DFT-r2SCAN predicts that monoclinic CsK2InCl4 [P2/m] (remark: without LO-TO splitting) has a highest zone-center phonon frequency of 156 cm-1.
In experiments on CaO (Fm-3m), the volume is 13.92 Å³/atom (300 K, diffraction). DFT-r2SCAN predicts that zinc-blende CaO has a volume of 18 Å³/atom.